DFT results

| Formula | Symmetry | Case | Theory | Remark | Result | observed |
|---|---|---|---|---|---|---|
| rock-salt barium sulphide | - | - | hybrid DFT (HSE06) | - | formation energy -2.31 eV per atom | formation enthalpy = -111.2 kcal/mol, or -2.411 eV/atom (291 K) |
| Dy₃Hg₄Cd | R3̄m, #166 | - | r²SCAN+rVV10 | - | formation energy -0.56 eV per atom | - |
| YCr₂Si₂C | P4/mmm, #123 | - | DFT (r2SCAN) | - | shear modulus 106 GPa; Young's modulus 258 GPa | - |
| AgZn₂AlSe₄ | I4̄2m, #121 | (102) surface | r²SCAN+rVV10 | - | ionization energy 5.90 eV | - |
| ZnInAsSe | Pmn2₁, #31 | - | r²SCAN+rVV10 | - | calculated band gap 0.65 eV | - |
| CaPbAl₄O₈ | P2₁, #4 | - | DFT (r2SCAN) | - | bulk modulus 86 GPa | - |
| La₄As₃ | I4̄3d, #220 | (110) surface | DFT (r2SCAN) | - | surface energy 0.95 J/m² | - |
| Ni5ZrO4(BO3)2 | Pnma | - | r²SCANh | - | magnetic moment 0.00 μB per atom | - |
| NbNiAs | Pnma, #62 | (210) surface | DFT (r2SCAN) | - | adsorption energy of O by r2SCAN -0.85 eV; adsorption energy of N by r2SCAN -0.52 eV; adsorption energy of N less that of O by r2SCAN 0.322 eV | - |
| Ba₃ZnO₄ | I4/mcm, #140 | - | hybrid DFT (HSE06) | - | calculated least direct gap 2.41 eV; calculated band gap with spin-orbit coupling 2.32 eV | - |
| Ta3Ge | I-4 | - | DFT (LDA) | - | shear modulus 80 GPa; Young's modulus 215 GPa | - |
| chalcopyrite AGSe | I4̄2d, #122 | - | HSE06 with spin-orbit coupling where it matters, averaged at 300 K, over all directions | - | mean hole mass in HSE06 0.53 mₑ | - |
| Ni₃Si₄ | Pnma, #62 | - | DFT (r2SCAN) | - | formation energy -0.31 eV per atom | - |
| Er₃O₂F₅ | Pnma, #62 | - | r²SCAN+rVV10 | - | formation energy -4.47 eV per atom | - |
| Ni₅B₃ | I4/mcm, #140 | - | DFT (r2SCAN) | another defect is cheaper | energy of the cheapest swap of two unlike atoms 2.32 eV | - |
| CsCl-type zirconium cobalt | - | (110) surface | RPBE | - | adsorption energy of C by RPBE 0.81 eV | - |
| In₂TeSe₄ | I4/m, #87 | - | hybrid DFT (HSE06) | - | calculated least direct gap 2.23 eV; calculated band gap with spin-orbit coupling 2.12 eV | - |
| Ho₂CuSi₄O₁₂ | P1̄, #2 | - | DFT (r2SCAN) | - | formation energy -3.07 eV per atom | - |
| AgCdGaTe₃ | Cm, #8 | - | hybrid DFT (HSE06) | - | calculated least direct gap 0.74 eV | - |
| barium bismuth tantalate | Fmm2, #42 | - | hybrid DFT (HSE06) | - | calculated band gap 3.77 eV | - |
| La₄AuTe₃ | Cmmm, #65 | (201) surface | r²SCAN+rVV10 | - | work function 2.93 eV | - |
| Ca3Ga3N5 | P-1 | - | DFT-PBEsol | - | volume 13.6 Å³ per atom | - |
| BaZn(BO₃)F | P6̄, #174 | - | r²SCAN+rVV10 | - | formation energy -2.85 eV per atom | - |
| ordered Hf₀.₅Zr₀.₅ | P6̄m2, #187 | (101̄0) surface, sites: 2 | RPA, on RPBE's structures | - | adsorption energy of CO in the RPA -2.79 eV | - |
| NaTl-type LiZn | Fd-3m | (111) surface | DFT-PBEsol | - | work function 2.94 eV | - |
| orthorhombic dichromium boride | - | (011) surface, NM calculation | DFT (r2SCAN) | - | work function 4.27 eV | Cr2B (Fddd): work function = 2.46 eV (extrapolated to 0 K from linear high-temperature dependence) |
| monoclinic hafnia | P2₁/c, #14 | - | DFT (r2SCAN) | - | volume 11.5 Å³ per atom | volume = 11.53 Å³/atom (diffraction) |
| InGa3O6 | Cm | - | hybrid DFT (HSE06) | - | calculated band gap 3.68 eV | (In0.25Ga0.75)2O3 (alloy): band gap = 4.55 eV (film) |
| spinel zinc indate | - | gap: HSE06, wavelength: 589, thickness: 500 | r²SCAN with independent particles and HSE06's gap, at long wavelengths | - | long-wave refractive index by independent particles 1.97; long-wave birefringence by independent particles 0.000 | - |
| Gd2Mo3O12 | C2/c | - | DFT (r2SCAN) | - | lowest optical vibration at Γ 49 cm⁻¹ | - |
| La₃Ni₃Sn₄ | I4̄3d, #220 | (321) surface, NM calculation | DFT (r2SCAN) | - | surface energy 0.96 J/m² | - |
| Sc₃Au₂Hg₃ | P6̄2m, #189 | (112̄1) surface | the study of adsorption in HSE06+D4 (starting from r²SCAN's structures) | on one of two sides that nearly tie | adsorption energy of O by HSE06+D4 -2.28 eV | - |